crystal  symmetry  case  method  remark  result  observed
Na2UO4  Cmmm  -  GAM  -  lowest optical-branch frequency at the BZ center (negative for an imaginary mode) -44.93 cm-1  -
BaIrRhO₆  P312  at p = 2 GPa  PBEsol  doubtful: the average over energy may be far from the value at the Fermi level itself, and can even change the other way  electronic DOS in a window of about ±0.2 eV centered on the Fermi energy 0.662 states/eV per atom  -
WPd6Ga  P4/mmm  +2% biaxial strain in the (100) plane  r2SCAN  -  lattice constant c 7.999 Å; mass density 12.29 g/cm³; average nearest-neighbor distance ⟨d_NN⟩ 2.725 Å; minimum distance from Pd to its nearest neighbors 2.714 Å; longest Pd–X distance (X = first-shell neighbor) 2.861 Å; strain perpendicular to the (100) plane -2.288 %  -
ordered MgCd₀.₂₅Hg₀.₇₅LaIn  P4̄3m  -  HSE06  -  lowest optical-branch frequency at the BZ center (negative for an imaginary mode) 30.63 cm-1  -
Ir₄CuZnGa₂  P4/mmm  -  PBEsol  -  atomic volume 13.4 Å³/atom  -
tetragonal indium monotelluride  I4/mcm  uniaxial strain ∥ [001]: +1.6%  BEEF-vdW  -  atomic volume 35.6 Å³/atom  unstrained InTe (Fm-3m): volume = 29.22 Å³/atom (diffraction)
Nb2VCr2N5  R3m  -  r2SCAN  -  magnetic moment 0.52 μB per atom  -
Na₂CdSnSSe₃  Cm  -  PBEsol  -  bulk modulus K 29 GPa  -
ordered Mg₀.₅Zn₀.₅O  R3̄m  -  PBEsol  -  relative total energy (C2/m phase taken as zero) -0.14 meV per atom  -
GaBPAs  Pmm2  -  r2SCAN  -  a-axis lattice constant 3.547 Å; b lattice parameter 3.596 Å; lattice constant c 5.256 Å; mass density 4.617 g/cm³; average nearest-neighbor distance ⟨d_NN⟩ 2.148 Å  -
Ti₅Ir₄Al  P4/mmm  -  PBEsol  -  reflectance (589 nm) 48.52 %; refractive index n (λ = 589 nm) 3.856; absorption index k at 589 nm 2.526; refractive index n (λ = 193 nm) 1.296; absorption index k at 193 nm 2.484; lowest optical-branch frequency at the BZ center (negative for an imaginary mode) 55.58 cm-1  -
Zr₆CrAs₂  P6̄2m  -  PBEsol  -  electronic DOS in a window of about ±0.2 eV centered on the Fermi energy 0.831 states/eV per atom  -
YSeCl  Pmmn  -  GLLB-SC  doubtful  directionally averaged hole effective mass (harmonic mean) 0.804 mₑ  -
ordered ZnSe₀.₁₂₅Te₀.₈₇₅  Pmm2  sheared by +3.6% between the [100] and [001] axes  BEEF-vdW  -  strong-absorption onset (α = 10 μm⁻¹) 2.401 eV; reflectance (589 nm) 30.75 %; refractive index n (λ = 589 nm) 3.468; absorption index k at 589 nm 0.265; refractive index n (λ = 193 nm) 1.493  -
ordered Zr₀.₅Ti₀.₅PdSi  R3m  (112̄0)-plane biaxial strain: +2.4%, cell clamped out of plane  r²SCAN+rVV10  -  directionally averaged hole effective mass (harmonic mean) 0.684 mₑ; strain energy per atom 21.14 meV per atom; mean in-plane stress (negative in compression) 7.669 GPa  -
URh₅Al₂  I4/mmm  -  PBEsol  -  lowest optical-branch frequency at the BZ center (negative for an imaginary mode) 107.7 cm-1  -
BaCo₂Si₂  I4/mmm  -  PET-OMat-S (machine-learned potential)  -  ΔH_f -0.47 eV/atom  -
BaPd₂Cd  Pmmn  -  TM  -  calculated E_gap 0.00 eV  -
MgInSnSb  P4mm  -  PBEsol  -  electronic DOS in a window of about ±0.2 eV centered on the Fermi energy 0.397 states/eV per atom; avg. Fermi velocity v_F 9.369 10⁵ m/s  -
K2Au2ZrTe4  P2  C222 order with 50% unlike pairs  WC  doubtful: it includes the strain energy of another functional's geometry  relative energy taking the C222 atomic ordering with 100% unlike-species pairs as zero 88.49 meV per atom  -
Ag5Ni4  I4/mmm  -  PET-OMat-S (machine-learned potential)  -  Hill shear modulus 34.69 GPa; Hill Young's modulus E_H 94.43 GPa; elastic stiffness constant C11 143.1 GPa; elastic stiffness constant C12 92.96 GPa; elastic stiffness constant C13 104.2 GPa; elastic stiffness constant C33 130.6 GPa  -
ordered KCuS₀.₅Te₀.₅  Amm2  -  r2SCAN  -  average electron effective mass 0.36 mₑ  -
Hf2TiTe6  C2/m  +2% biaxial strain in the (100) plane  r²SCAN+D3(BJ)  -  atomic volume 30.9 Å³/atom  -
Ca3Sn2GeF18  R32  -  vdW-DF2  doubtful: it includes the strain energy of another functional's geometry  ΔH_f -3.20 eV/atom  -